When In2Al3AsP4 (R3m, no. 160) is calculated with PBEsol, the mean atomic volume is 22.8 A^3/atom. We ran PBEsol on La8IrRuZn6 intermetallic (Cmmm, no. 65) and found that its mean atomic volume is 24.2 A^3/atom. When NdScOS2 (P4/nmm, no. 129) is calculated with PBEsol, the mean atomic volume is 18.2 A^3/atom. We ran MACE-MPA-0+D3(BJ) (machine-learned potential) on Li14Mn2O9 (P-3) (+2% biaxial strain in the (0001) plane) and found that its mean atomic volume is 9.6 A^3/atom. We ran LAK on BaAl2Ti2O8 (barium aluminum titanium oxide) (P-3, no. 147) and found that its mean atomic volume is 16.6 A^3/atom. We ran SevenNet-l3i5 (machine-learned potential) on LaTiNi2Ge2 (lanthanum titanium nickel germanide) (P-3m1, no. 164) and found that its mean atomic volume is 17.4 A^3/atom. When Cr2Ru3Rh3Cd4 (Pmmm) is calculated with MACE-MPA-0 (machine-learned potential), the mean atomic volume is 15.7 A^3/atom. When CuBiTe (copper bismuth telluride) (C2/c, no. 15) is calculated with HSE12, the mean atomic volume is 27.4 A^3/atom. We ran PET-MAD-S 1.6 (machine-learned potential) on LaGa2 (P6/mmm) (-1.2% biaxial strain in the (11-20) plane) and found that its mean atomic volume is 23.2 A^3/atom. In experiments on unstrained LaGa2 (P6/mmm), the volume is 23.79 Å³/atom (diffraction). When Co3Si (cobalt silicide) (P63/mmc, no. 194) is calculated with BEEF-vdW, the mean atomic volume is 10.5 A^3/atom. When TaPt intermetallic (Pm-3m, no. 221) is calculated with MS2, the mean atomic volume is 16.5 A^3/atom. When A7 elemental phosphorus (R-3m, no. 166) (-1% biaxial strain parallel to (0001)) is calculated with r2SCAN+D3(BJ), the mean atomic volume is 15.2 A^3/atom. As measured, unstrained P (Cmce) has a volume of 19.03 Å³/atom (293 K, diffraction).